With PBEsol, we obtain for TiSnPt2S8 (space group C2/m, no. 12) a volume of 20.4 A^3/atom.

With PET-MAD-S 1.6 (machine-learned potential), we obtain for Au2AgIn2Sn (space group R3m, no. 160) ((0001) plane strained biaxially by -1.2%) a volume of 22.8 A^3/atom.

With r2SCAN, we obtain for aluminum diboride (AlB2) (space group P6/mmm, no. 191) (under uniaxial strain of -1% in the [1-100] direction) a volume of 8.4 A^3/atom.

In experiments on In7Te10 (R32), the volume is 35.52 Å³/atom (diffraction). Calculations on In7Te10 (space group R32, no. 155) with MACE-MPA-0 (machine-learned potential) yield a volume of 39.5 A^3/atom.

Calculations on TaAlGe (space group Cmcm, no. 63) with rMS-RPBEl yield a volume of 16.2 A^3/atom.

Calculations on CsKZn2P2 (space group P-3m1) with PET-OMat-S (machine-learned potential) yield a volume of 27.1 A^3/atom.

Calculations on Cs2ZnSi (space group Cmcm, no. 63) ((001) plane strained biaxially by -1%) with r2SCAN yield a volume of 37.7 A^3/atom.

With PBEsol, we obtain for GaCoF6 (space group R-3) (-1.5% uniaxial strain along [0001]) a volume of 11.8 A^3/atom.